The (100) face of Ni$_{3}$Si$_{2}$ [Cmcm] (non-spin-polarized) was studied in r²SCAN, where its electron work function equals 5.06 eV.
The (001) face of ordered Pd$_{2}$Ge$_{0.5}$Si$_{0.5}$ [Pnma] was studied in r²SCAN, where its electron work function equals 4.63 eV.
The (331) face of Ni$_{2}$ZrAl [Fm$\bar{3}$m] (non-spin-polarized) was studied in r²SCAN, where its electron work function equals 3.64 eV.
The (010) face of Ho$_{2}$Ir$_{3}$Ga$_{9}$ [Cmcm] was studied in r²SCAN, where its electron work function equals 3.76 eV.
Within r²SCAN, the (112) surface of Ta4NiB [P4/mcc] (no spin) is found to have an electron work function of 4.06 eV.
The (11$\bar{2}$0) face of WAlSi [P3$_{2}$12] was studied in r²SCAN, where its electron work function equals 4.49 eV.
Within r²SCAN, the (10-12) surface of Ti3MoIr2 [P-3m1] is found to have an electron work function of 4.63 eV.
The (101) face of ThWSi$_{2}$ [Pnma] was studied in LDA, where its electron work function equals 3.73 eV.
Within r²SCAN, the (10$\bar{1}$1) face of MgRhBi$_{2}$ [P$\bar{3}$m1] is found to have an electron work function of 4.01 eV.
The (100) face of ordered W$_{0.8}$Mo$_{0.2}$ [I4/m] was studied in r²SCAN, where its electron work function equals 3.99 eV.
Within r²SCAN, the (110) face of Mo$_{2}$NiP [C2/m] (non-spin-polarized) is found to have an electron work function of 4.01 eV.
The (010) face of CrB-type VB was studied in r²SCAN, where its electron work function equals 3.81 eV.
The (20$\bar{2}$1) face of CaCu5-type ThNi$_{5}$ was studied in r²SCAN, where its electron work function equals 3.87 eV.
The (103) surface of Sr3Mg2In9 [Immm] was studied in r²SCAN, where its electron work function equals 3.70 eV.
The (100) surface of Ta5W [C2/m] was studied in r²SCAN, where its electron work function equals 3.83 eV.
The (221) surface of Rh3BiH [Pm-3m] was studied in r²SCAN, where its electron work function equals 4.33 eV.
The (217) face of Ta$_{3}$Mo$_{4}$ [I4/mmm] was studied in r²SCAN, where its electron work function equals 3.96 eV.
The (210) face of TiCoSi [Pnma] was studied in r²SCAN, where its electron work function equals 4.61 eV.
Within r²SCAN, the (211) face of RuBe$_{3}$ [I4/mmm] is found to have an electron work function of 4.68 eV.
Within r²SCAN, the (201) surface of NaHf3N4 [C2/m] is found to have an electron work function of 1.66 eV.
The (11-20) surface of CaAcIn [P63/mmc] was studied in r²SCAN, where its electron work function equals 3.16 eV.
The (21$\bar{3}$0) face of MoTe [P6$_{3}$/m] was studied in r²SCAN+rVV10, where its electron work function equals 5.10 eV.
The (001) face of WPt$_{2}$ [Immm] was studied in RPBE, where its electron work function equals 5.29 eV.
As measured, NbSi2 (P6222) has a work function of 4.19 eV (298 K). The (11-22) surface of C40 NbSi2 [P6222] was studied in r²SCAN, where its electron work function equals 4.48 eV.
Within r²SCAN, the (130) face of Pd$_{5}$InAl$_{2}$ [Cmmm] is found to have an electron work function of 4.29 eV.
Within r²SCAN, the (110) face of Heusler Cu$_{2}$ZrAl is found to have an electron work function of 4.38 eV.
Within r²SCAN, the (10$\bar{1}$0) face of Zr$_{5}$BBi$_{3}$ [P6$_{3}$/mcm] is found to have an electron work function of 3.95 eV.
In experiments on SrB6 (Pm-3m), the work function is 2.67 eV (thermionic emitter). Within r²SCAN, the (211) face of SrB$_{6}$ [Pm$\bar{3}$m] is found to have an electron work function of 3.81 eV.
Within r²SCAN, the (103) face of TaFe$_{2}$B$_{2}$ [I4/mmm] is found to have an electron work function of 4.03 eV.
Experimentally, the (110) surface of Mo (Im-3m) has a work function of 4.95 eV ((110) face). Within r²SCAN+rVV10, the (110) face of body-centered cubic Mo is found to have an electron work function of 4.69 eV.
Within r²SCAN, the (11$\bar{2}$0) face of V$_{2}$Ru$_{3}$In [P$\bar{3}$m1] is found to have an electron work function of 4.65 eV.
The (110) face of Ir$_{2}$BeAl [Fm$\bar{3}$m] was studied in r²SCAN, where its electron work function equals 5.00 eV.